DFT results

[DFT (r2SCAN)] LiFeF6 (R-3), +5.4% [0001]/[11-20] shear strain: largest local spin magnetic moment μ_spin = 2.385 μB, energy difference ΔE with respect to the unstrained lattice = 2.502 meV/atom, σ_shear = 1.308 GPa
[DFT (PBEsol)] TaGeAs (I4mm): elastic-constant Debye temperature TD = 407.5 K
[DFT (PBEsol)] Rb2LiIrBr6 (P-3m1): static dielectric constant κ = 8.3
[RPA@r²SCAN] SiSbH (R3m): enthalpy of formation = 0.16 eV/atom
[HSEsol] Cu3AgCl4 (I-42m), -1.6% equibiaxial strain in (001) (remark: without LO-TO splitting): maximum zone-center phonon frequency (no LO-TO splitting) = 247 cm⁻¹
[r²SCANh] MgZnO2 (P4/mmm), uniaxial strain ε = -0.5% along [110]: theoretical minimum direct energy gap = 4.568 eV [measured: MgZnO2 (alloy, P63mc): band gap = 4.5 eV (film)]
[DFT (r2SCAN)] Hf3Zr5S4 (Cm): enthalpy of formation = -1.22 eV/atom
[DFT (PBEsol)] Sn3Ge3Si4 (R3m): theoretical Eg = 0.00 eV